Simulation summary

Within PET-OMAD-S (machine-learned potential), B1 ScN is found to have a bulk modulus of 194 GPa. In the lab, ScN (Fm-3m) shows a bulk modulus of 221 GPa (powder, synchrotron XRD in a diamond anvil cell to 53.9 GPa). TaAl (P4/mmm) was studied in PBE, where its resistivity times mean free path, ρλ (in the basal plane) equals 15.88 10⁻¹⁶ Ω m² and its resistivity times mean free path, ρλ (along c) equals 9.384 10⁻¹⁶ Ω m².